First-principles data

According to LDA, Mn5Co (P-62m) has a density of electronic states g(E) within roughly 0.2 eV on either side of the Fermi level of 1.213 states/eV per atom.
At the HSE06 level, anatase TiO2 (strained +2.25% in shear between [001] and [100]) shows a calculated smallest valence-to-conduction band gap at the same k-point of 4.024 eV, an orientationally averaged effective hole mass (harmonic average) of 1.417 mₑ, a strain energy of 0.939 meV per atom and a stress in shear of 1.190 GPa. Experiment gives unstrained TiO2 (anatase, I41/amd) a smallest direct gap of 3.98 eV (experiment quoted from earlier work) and a hole mass of 0.8 m_e (298 K).
At the HSE06 level, YbNi2As2 (I4/mmm) (+2% (100) biaxial strain) shows an average volume per atom of 16.5 Å^3/atom.
According to r2SCAN+SOC, Rh8AgAu (P2/m) has a formation energy per atom of 0.08 eV atom⁻¹.
At the HSE06+D3 level, C6H12Se2 (P-1) (remark: doubtful) shows an orientationally averaged effective hole mass (harmonic average) of 4.739 mₑ.
At the PBEsol+DMFT level, C15 TaCr2 shows a maximum long-time d-shell magnetic moment in the paramagnetic phase of 0.221 μ_B, a largest equal-time local magnetic moment of any d shell of 1.974 μ_B and a quasiparticle mass enhancement factor m*/m_b of 1.220.
At the PBEsol level, Fe5Al3 (Cmmm) (+1.5% uniaxial deformation along [001]) shows a density of electronic states g(E) within roughly 0.2 eV on either side of the Fermi level of 0.983 states/eV per atom, a near-E_F spin polarization of -30.16 %, a largest local magnetic moment (spin contribution) of 2.023 μ_B, a strain energy of 2.413 meV per atom and a uniaxial normal stress (compression negative) of 4.599 GPa.
According to MACE-MPA-0 (machine-learned potential), CuAg4Zn4 (I4/mmm) has a formation energy per atom of -0.04 eV atom⁻¹.
At the LDA level, C10H10CuN2S8 (P-1) (remark: doubtful: it includes the strain energy of another functional's geometry) shows a formation energy per atom of -0.04 eV atom⁻¹.
According to TM, CaBi2O6 (P-31m) (-1% (10-10) biaxial strain) has an electron band mass of 0.34 mₑ.
At the LDA level, SO2 (Aea2) shows an orientationally averaged effective hole mass (harmonic average) of 1.450 mₑ.
According to HSE06, MoCoSi (P4/nmm) has a v_t (polycrystal) of 4.245 km s⁻¹ and a θ_D from elastic constants of 608.6 K.
According to r²SCAN, GaAlBAs2P (P1) has an average volume per atom of 18.8 Å^3/atom.
At the r2SCAN-L level, YS2 (P21/c) shows an average volume per atom of 20.0 Å^3/atom.
According to r2SCAN+rVV10, Ni2Se (Cmcm) (-2% uniaxial deformation along [001]) has a density of electronic states g(E) within roughly 0.2 eV on either side of the Fermi level of 1.023 states/eV per atom, a strain energy of 1.868 meV per atom and a uniaxial normal stress (compression negative) of -1.993 GPa.
According to r²SCAN, LaErAg2Si2 (P-3m1) has a net spin moment of 0.47 μB per atom.
At the LDA level, B8 BaO (-2.4% (11-20) biaxial strain) shows a median photon energy of the optical transitions of 7.232 eV, a strain energy of 9.964 meV per atom and a mean in-plane stress (negative in compression) of -3.365 GPa.
According to PBEsol+SOC, PdAu2Zn2 (R-3m) has a density of electronic states g(E) within roughly 0.2 eV on either side of the Fermi level of 0.233 states/eV per atom.
According to vdW-DF-C09, CoNi5Cu4 (P4/mmm) (-2.4% uniaxial deformation along [100]) (remark: doubtful) has a near-E_F spin polarization of -34.58 %.
At the HSE06 level, ordered BaZn0.5Cd0.5 (Imm2) shows an average volume per atom of 35.7 Å^3/atom.
According to SevenNet-0 (machine-learned potential), SiPd2 (I4/mmm) (remark: doubtful: it relaxed to a cell whose proportions differ from the given one's by over 8%) has a formation energy per atom of -0.56 eV atom⁻¹. When SiPd2 (P-62m) is measured, the formation enthalpy is -240.2 kJ/mol.
At the PBEsol level, SrNiPdSi (R3m) shows an average volume per atom of 19.5 Å^3/atom.
At the HSE06+D3 level, CO2 (Pbcn) (at a pressure of 2 GPa) shows a first-shell O bond distance (max.) of 1.161 Å.
According to rev-vdW-DF2, HfZr2Se6 (P-31c) (+1% (0001) biaxial strain) (remark: doubtful: the gap is so narrow that the bands may be inverted) has an orientationally averaged effective hole mass (harmonic average) of 0.424 mₑ.